crystal	space group	measured	theory	remark	formation energy from the elements [eV per atom]
Li₂MgSnSe₄	No. 82	-	PBEsol	-	-0.91
In₃Ga₅As₇Sb	No. 6	-	mBEEF	doubtful: it includes the strain energy of another functional's geometry	-0.31
YGa₄	No. 11	-	HSE06	-	-0.48
Co₂FeSi	No. 225	formation enthalpy = -154 kJ/mol (powder, 298 K, high-temperature direct synthesis calorimetry)	HSE06	-	-0.55
HfSiO₄ (hafnium silicate)	No. 47	HfSiO4 (I41/amd): formation enthalpy = -2050 kJ/mol (powder, 298 K, drop solution calorimetry)	MACE-MPA-0+D3(BJ) (machine-learned potential)	-	-3.07
CuOI	No. 33	-	LDA	-	-0.57
AgCd₂AlTe₄	No. 121	-	r²SCAN	-	-0.50
LuFeNO	No. 123	-	r²SCAN	-	-1.67
Co₅Ge	No. 164	-	LDA	doubtful: it includes the strain energy of another functional's geometry	0.03
K₂Na₂CuPdS₄	No. 8	-	MACE-MPA-0 (machine-learned potential)	-	-0.80
MgHg₂Zn₃Te₆	No. 156	-	HSE06	-	-0.55
InAl₃N₃Sb	No. 156	-	rMS-RPBEl	doubtful: it includes the strain energy of another functional's geometry	-0.81